Calculations on Tl4PI (R-3m) (on the lattice of Cs4PI) with r2SCAN yield an average nearest-neighbour interatomic distance of 3.384 Å and a mean first-shell distance ⟨R⟩ for the Tl site of 3.884 Å.
With r²SCAN+SOC, we obtain for InGa3AsSb3 (Cm) (under an applied pressure of 3 GPa) a computed Eg of 0.00 eV.
With optB88-vdW, we obtain for Zr2NbC (P-6m2) a density of states N(E) averaged over approximately EF ± 0.2 eV of 1.024 states/eV per atom.
Calculations on In6AlP7 (R3m) with optB88-vdW (remark: doubtful: it includes the strain energy of another functional's geometry) yield an E_form of -0.28 eV atom⁻¹.
With LMBJ, we obtain for Mg2SiGeAs4 (I-4) a direction-averaged hole mass mh (harmonic mean) of 0.300 m_e.
Calculations on BaZnAg2Ga (I4mm) with r2SCAN yield an E_form of -0.26 eV atom⁻¹.
With PBEsol, we obtain for VMnGa (I4mm) (remark: without LO-TO splitting) a highest optical phonon frequency at Γ of 348 cm⁻¹.
With r2SCAN, we obtain for BaCu2O2 (I4_1/amd) a cell volume per atom of 16.5 Å³/atom. Measurements on BaCu2O2 (I41/amd) find a volume of 16.48 Å³/atom (diffraction).